Computed values

In the lab, S2Zr (P-3m1) shows an ionisation energy of 6.9 eV (single crystal, (001) face, photoemission threshold). Calculations on a S2Zr(001) slab (space group P21/c) (thickness t = 9.3 Å) with DFT (PBEsol) yield an ionization potential of 5.37 eV.
With HSEsol, we obtain for a sheet of WMoSe4 (space group Pmma) (1 layer) an ionization potential of 5.68 eV.
With DFT-LDA, we obtain for a Ge3SSeTe(11-20) slab (space group P3m1) (thickness t = 4.0 Å) an ionization potential of 4.98 eV.
With DFT-LDA, we obtain for a GeSi3(010) slab (space group Imm2) (H-capped slab of thickness 19.3 Å) an ionization potential of 4.47 eV.
With DFT (PBEsol), we obtain for the (010) surface of HfSiO4 (space group Cmmm) (16.3 Å film) an ionization potential of 7.07 eV.
With DFT (PBE), we obtain for an Ag4S4Ti(100) slab (space group I-42m) (thickness t = 5.9 Å) an ionization potential of 5.88 eV.
When AlN (P63mc) is measured, the ionisation energy is 9.5 eV (air-exposed epitaxial film, unchanged after sputter and anneal, synchrotron ARUPS). With vdW-DF-C09, we obtain for a wurtzite AlN(11-20) slab (space group P63mc) (thickness t = 4.7 Å) an ionization potential of 5.48 eV.
Calculations on the (100) surface of ScAlO3 (space group C2/m) (10.6 Å film) with DFT (PBE) yield an ionization potential of 7.34 eV.
Measurements on HgSe (F-43m) find an ionisation energy of 5.8 eV (photoelectric threshold). With DFT (r2SCAN), we obtain for a wurtzite HgSe(11-20) slab (thickness t = 10.9 Å) an ionization potential of 5.56 eV.
In experiments on O2Ti (phase not stated), the ionisation energy is 7.3 eV. With DFT (PBE), we obtain for a brookite O2Ti(010) slab (space group Pbca) (thickness t = 4.6 Å) an ionization potential of 8.08 eV.
With r2SCAN+D3(BJ), we obtain for the (11-20) surface of alpha-LiGaO2 (space group R-3m) (8.7 Å film) an ionization potential of 6.17 eV.
Calculations on an Al4C2Si(11-20) slab (space group R-3m) (thickness t = 3.6 Å) with vdW-DF-cx yield an ionization potential of 4.35 eV.
Calculations on a BeS2TeZn2(010) slab (space group Imm2) (thickness t = 3.9 Å) with DFT (PBE) yield an ionization potential of 4.71 eV.
Calculations on a sheet of In3Ga3S2Se4 (space group Cm) (1 layer) with HSE06@PBE (remark: doubtful) yield an ionization potential of 6.40 eV.
Calculations on an O4TiZr(001) slab (space group P21) (thickness t = 15.4 Å) with r2SCAN+rVV10 yield an ionization potential of 4.41 eV.
Calculations on a sheet of SiP with DFT (PBE) yield an ionization potential of 5.83 eV.
Calculations on the (11-20) surface of Ga2AlAs2Sb (space group P3m1) (10.3 Å film) with DFT (PBEsol) yield an ionization potential of 4.87 eV.
With DFT (r2SCAN), we obtain for the (100) surface of Si5CGe4 (space group Imm2) (3.7 Å film) an ionization potential of 5.26 eV.
With DFT-LDA, we obtain for an AlIn2Sb3(100) slab (space group I-4m2) (thickness t = 6.9 Å) an ionization potential of 4.76 eV.
Calculations on a sheet of SSeZr (space group P3m1) (thickness 1 layer) with PBE+D3(BJ) yield an ionization potential of 5.76 eV.
With DFT (r2SCAN), we obtain for an As5Ga4In(11-20) slab (space group R3m) (thickness t = 8.1 Å) an ionization potential of 5.19 eV.
Calculations on a trirutile F6Li2Ti(001) slab (thickness t = 13.6 Å) with DFT (PBE) yield an ionization potential of 8.38 eV.
With optB86b-vdW, we obtain for a sheet of GaInSe2 (space group Cm) (2-layer stack) an ionization potential of 5.69 eV.
With HSE06@PBE, we obtain for a CdHgS4Zn2(11-20) slab (space group P3m1) (thickness t = 4.0 Å) an ionization potential of 6.77 eV.
Calculations on the (100) surface of Pb3Cd2Te5 (space group C2/m) (19.2 Å film) with DFT (PBE) yield an ionization potential of 4.83 eV.
With DFT (PBEsol), we obtain for an AgNaO4Sc2(010) slab (space group C2/m) (thickness t = 6.4 Å) an ionization potential of 4.79 eV.
Calculations on a BeS3SeZn3(11-20) slab (space group P3m1) (thickness t = 7.5 Å) with PBE+D3(BJ) yield an ionization potential of 5.95 eV.
With DFT (PBEsol), we obtain for a zinc-blende BN(110) slab (thickness t = 8.9 Å) an ionization potential of 6.70 eV.
With PW91, we obtain for an InN3ScY(010) slab (space group Imm2) (thickness t = 9.5 Å) an ionization potential of 3.74 eV.
When SZn (phase not stated) is measured, the ionisation energy is 7.5 eV. Calculations on a wurtzite SZn(11-20) slab (space group P63mc) (thickness t = 5.8 Å) with DFT (PBE) yield an ionization potential of 6.24 eV.
When GaSe (P-6m2) is measured, the ionisation energy is 5.4 eV (ultraviolet photoemission in ultrahigh vacuum). With r2SCAN+D3(BJ), we obtain for a sheet of epsilon-GaSe (4-layer stack) an ionization potential of 5.44 eV.
With DFT-LDA, we obtain for a NbO4Ti(100) slab (space group P-421m) (thickness t = 9.4 Å) an ionization potential of 4.87 eV.